{"compound": "Ru₇Ge₂Si₅", "space_group": "#123", "system": "Al substituting for Si (Al_{Si}) (site 2 of 3), 10% Al substitution", "method": "DFT (PBEsol)", "density of states within about 0.4 eV of the Fermi level [states/eV per atom]": 0.180}
{"compound": "BiSrO₂Cl", "space_group": "#11", "system": "neutral O-site vacancy (V_{O}) (3-fold site), 30 atoms per supercell", "method": "DD-RSH-CAM", "computed widest gap near the Fermi level [eV]": 3.429, "computed gap between filled and empty levels [eV]": 3.429, "measured": "undoped BiSrO2Cl (Cmcm): band gap = 3.5 eV (powder)"}
{"compound": "epsilon-tantalum nitride", "space_group": "#189", "system": "Ca substituting for Ta (Ca_{Ta}) (3-fold site), 1/18 substitution", "method": "r2SCAN+SOC", "density of states within about 0.4 eV of the Fermi level [states/eV per atom]": 0.160}
{"compound": "CsPb2Cl5", "space_group": "Immm", "system": "(100) surface, 8.7 Å film", "method": "r2SCAN+rVV10", "ionization energy [eV]": 6.58}
{"compound": "BaH₄O₂Br₂(001) surface", "space_group": "#15", "system": "slab thickness = 3.8 Å", "method": "HSE12s", "computed band gap [eV]": 5.43}
{"compound": "MgZr2Mo", "space_group": "P4/mmm", "system": "neutral Mg vacancy, 32-atom cell", "method": "DFT (r2SCAN)", "mean outward shift of the defect site's first shell of neighbours [Å]": 0.006, "largest shift of a host atom [Å]": 0.090}
{"compound": "NbMnCd₂O₆", "space_group": "#5", "method": "DFT (r2SCAN)", "remark": "not the ground state", "formation energy [eV/atom]": -2.05}
{"compound": "tetragonal tungsten trioxide", "space_group": "#129", "system": "Te substituting for W (Te_{W}), 1/8 substitution", "method": "DFT (PBEsol)", "computed widest gap near the Fermi level [eV]": 0.983, "computed gap between filled and empty levels [eV]": 0.983, "measured": "undoped WO3 (monoclinic, P21/c): band gap = 2.8 eV"}
{"compound": "Pd₃Zr₃Mg₂", "space_group": "#193", "system": "neutral Pd-site vacancy (V_{Pd}), 32 atoms per supercell", "method": "DFT (LDA)", "density of states within about 0.4 eV of the Fermi level [states/eV per atom]": 0.868}
{"compound": "PtHfS₂Se₂", "space_group": "#164", "system": "Br substituting for Se (Br_{Se}), 1/8 substitution", "method": "r2SCAN+rVV10", "lattice constant a [Å]": 3.661, "lattice constant c [Å]": 11.55, "mean distance from the doped site to its 3 nearest neighbours [Å]": 2.650, "change in volume per atom [%]": -0.191}
{"compound": "In₄MgSr₅(110) surface", "space_group": "#123", "system": "slab thickness = 8.6 Å", "method": "DFT (PBEsol)", "surface energy [J/m2]": 0.62}
{"compound": "Zn₅Cd₃S₆Te₂", "space_group": "#156", "system": "I substituting for S (I_{S}) (site 2 of 6), 1/18 substitution", "method": "PET-OMat-S (machine-learned potential)", "substitution energy [eV]": 1.05}
{"compound": "Au4CuGa2", "space_group": "Pbam", "system": "neutral Ga-on-Cu antisite, 28-atom cell, from the pure elements", "method": "DFT (r2SCAN)", "formation energy [eV]": -0.12}
{"compound": "LaZnHfAs3", "space_group": "P21/m", "system": "neutral As-on-Zn antisite, 24-atom cell", "method": "optB88-vdW", "density of states within about 0.4 eV of the Fermi level [states/eV per atom]": 0.231}
{"compound": "SnMg₂SrSi(100) surface", "space_group": "#107", "system": "slab thickness = 9.2 Å", "method": "hybrid DFT (HSE06)", "work function [eV]": 3.29}
{"compound": "Pt₃S₄Te₂", "space_group": "#12", "method": "DFT (r2SCAN)", "density of states within about 0.2 eV of the Fermi level [states/eV per atom]": 0.198}
{"compound": "Pd₃RhAs₈", "space_group": "#148", "method": "hybrid DFT (HSE06)", "remark": "doubtful: it includes the strain energy of another functional's geometry", "formation energy [eV/atom]": -0.48}
{"compound": "Cs₂Ge₃Te₅(010) surface", "space_group": "#12", "system": "slab thickness = 8.7 Å", "method": "DFT (r2SCAN)", "work function [eV]": 4.25}
{"compound": "NbRh3", "space_group": "Pm-3m", "method": "SCAN+rVV10", "density of states within about 0.4 eV of the Fermi level [states/eV per atom]": 0.541}
{"compound": "SnAuPd₄(100) surface", "space_group": "#12", "system": "slab thickness = 12.5 Å", "method": "DFT (r2SCAN)", "surface energy [J/m2]": 1.47}
{"compound": "lanthanum iodide", "space_group": "#63", "system": "nanosheet, 1 ML", "method": "MACE-MPA-0+D3(BJ) (machine-learned potential)", "cleavage energy [J/m2]": 0.25}
{"compound": "PtCo₂Fe", "system": "thin (100)-oriented layer, about 7 Å thick, with ruthenium in place of the outermost iron", "method": "DFT (PBEsol)", "net magnetic moment [μB/atom]": 1.49}
{"compound": "Mg4NiO5", "space_group": "C2/m", "system": "(100) surface, 4.3 Å film", "method": "PBEsol+SOC", "largest spin moment on one atom [μB]": 0.859, "largest orbital moment on one atom, in size [μB]": 0.082}
{"compound": "RhPdAgIn", "space_group": "F-43m", "method": "DFT (PBEsol)", "volume [Å³/atom]": 15.9}